{"formula": "Bi₂OSe₂(0001) surface", "sg": "R3̄m, rhombohedral", "xc": "r2SCAN+rVV10", "semilocal ionization energy [eV]": 5.32, "semilocal electron affinity χ = E_vac − E_C [eV]": 5.10}
{"formula": "MgO(100) surface", "sg": "Fm3̄m, cubic", "case": "against: CdTe", "xc": "r2SCAN+rVV10", "semilocal ionization energy [eV]": 5.46, "semilocal electron affinity χ = E_vac − E_C [eV]": -0.31, "lab value": "ionisation energy 6.7 eV (rock-salt, (100) face); MgO (Fm-3m): electron affinity 1 eV"}
{"formula": "RbCdNO₃Cl₂(112̄0) surface", "sg": "P6₃/mmc, hexagonal", "xc": "r2SCAN+rVV10", "semilocal ionization energy [eV]": 7.50, "semilocal electron affinity χ = E_vac − E_C [eV]": 3.56}
{"formula": "V₂CrRbO₇(010) surface", "sg": "P2/c, monoclinic", "xc": "r2SCAN+rVV10", "semilocal ionization energy [eV]": 4.12, "semilocal electron affinity χ = E_vac − E_C [eV]": 2.81}
{"formula": "GaSiO₃(100) surface", "sg": "C2/c, monoclinic", "xc": "r²SCAN", "semilocal ionization energy [eV]": 5.57, "semilocal electron affinity χ = E_vac − E_C [eV]": 2.04}
{"formula": "Cs2AgBiF6", "sg": "Fm-3m", "case": "(100) surface, atoms: as cut, against: InP", "xc": "r2SCAN+rVV10", "semilocal ionization energy [eV]": 3.46, "semilocal electron affinity χ = E_vac − E_C [eV]": 0.34}
{"formula": "Sc2MoO6", "sg": "P321", "case": "(10-10) surface, against: water", "xc": "r2SCAN+rVV10", "remark": "a learned potential puts a cut that couldn't be used 0.10 J/m² lower", "semilocal ionization energy [eV]": 8.41, "semilocal electron affinity χ = E_vac − E_C [eV]": 5.73}
{"formula": "TmSm₃O₆(111) surface", "sg": "Ia3̄, cubic", "xc": "r²SCAN", "remark": "4f levels left out", "semilocal ionization energy [eV]": 6.02, "semilocal electron affinity χ = E_vac − E_C [eV]": 1.95}
{"formula": "HgMg₂Te₃(010) surface", "sg": "Cc, monoclinic", "xc": "r2SCAN+D3", "semilocal ionization energy [eV]": 5.86, "semilocal electron affinity χ = E_vac − E_C [eV]": 4.10}
{"formula": "CdBeS2", "sg": "I-42d", "case": "(110) surface", "xc": "r2SCAN+rVV10", "semilocal ionization energy [eV]": 6.40, "semilocal electron affinity χ = E_vac − E_C [eV]": 3.45}
{"formula": "brownmillerite In₂Sr₂O₅(110) surface", "sg": "Ima2, orthorhombic", "xc": "r2SCAN+rVV10", "semilocal ionization energy [eV]": 3.89, "semilocal electron affinity χ = E_vac − E_C [eV]": 2.47}
{"formula": "InSiTe₃(0001) surface", "sg": "R3̄, rhombohedral", "xc": "r2SCAN+rVV10", "semilocal ionization energy [eV]": 5.54, "semilocal electron affinity χ = E_vac − E_C [eV]": 4.53}
{"formula": "Ruddlesden–Popper Zr₂Ba₃O₇(001) surface", "case": "atoms: as cut", "xc": "r2SCAN+rVV10", "semilocal ionization energy [eV]": 4.38, "semilocal electron affinity χ = E_vac − E_C [eV]": 0.65}
{"formula": "GaYSe₃(010) surface", "sg": "Cmc2₁, orthorhombic", "xc": "r2SCAN+rVV10", "semilocal ionization energy [eV]": 6.45, "semilocal electron affinity χ = E_vac − E_C [eV]": 4.85}
{"formula": "Mg3MoO6", "sg": "R-3", "case": "(11-20) surface", "xc": "r2SCAN+rVV10", "remark": "edges about 0.5 eV higher on a face of like energy", "semilocal ionization energy [eV]": 6.75, "semilocal electron affinity χ = E_vac − E_C [eV]": 3.99}
{"formula": "GaCdSbS(010) surface", "sg": "Pca2₁, orthorhombic", "xc": "r2SCAN+rVV10", "semilocal ionization energy [eV]": 5.02, "semilocal electron affinity χ = E_vac − E_C [eV]": 4.01}
{"formula": "SnSe2", "sg": "I-42d", "case": "(110) surface", "xc": "r2SCAN+rVV10", "semilocal ionization energy [eV]": 5.89, "semilocal electron affinity χ = E_vac − E_C [eV]": 4.40, "lab value": "SnSe2 (P-3m1): electron affinity 5.18 eV (n-type)"}
{"formula": "In₄CdSb₄Se(302̄) surface", "sg": "Cm, monoclinic", "xc": "r2SCAN+rVV10", "semilocal ionization energy [eV]": 4.82, "semilocal electron affinity χ = E_vac − E_C [eV]": 4.44}
{"formula": "zinc-blende ZnS(110) surface", "xc": "r2SCAN+rVV10", "semilocal ionization energy [eV]": 6.35, "semilocal electron affinity χ = E_vac − E_C [eV]": 3.73, "lab value": "ionisation energy 7.5 eV ((110) face, photoemission), electron affinity 3.8 eV ((110) face, photoemission ionisation energy minus band gap)"}
{"formula": "perovskite WLaN₃(123̄2) surface", "xc": "r2SCAN+rVV10", "remark": "from the mean of two unlike faces", "semilocal ionization energy [eV]": 4.74, "semilocal electron affinity χ = E_vac − E_C [eV]": 3.37}
{"formula": "PbBaSi₂O₆(010) surface", "sg": "Cmcm, orthorhombic", "case": "atoms: as cut", "xc": "r2SCAN+rVV10", "semilocal ionization energy [eV]": 3.26, "semilocal electron affinity χ = E_vac − E_C [eV]": -1.15}
{"formula": "BiY₃O₆(0001) surface", "sg": "R3̄, rhombohedral", "xc": "r²SCAN", "remark": "about 0.5 eV more on a face of like energy", "semilocal ionization energy [eV]": 3.80, "semilocal electron affinity χ = E_vac − E_C [eV]": 0.65}
{"formula": "Ga₃InN₄(101̄) surface", "sg": "Cm, monoclinic", "xc": "r²SCAN", "semilocal ionization energy [eV]": 5.62, "semilocal electron affinity χ = E_vac − E_C [eV]": 4.23}
{"formula": "double perovskite TaScBa₂O₆(100) surface", "sg": "Fm3̄m, cubic", "case": "atoms: as cut", "xc": "r²SCAN", "remark": "from the mean of two faces 2.3 eV apart", "semilocal ionization energy [eV]": 4.66, "semilocal electron affinity χ = E_vac − E_C [eV]": 1.04}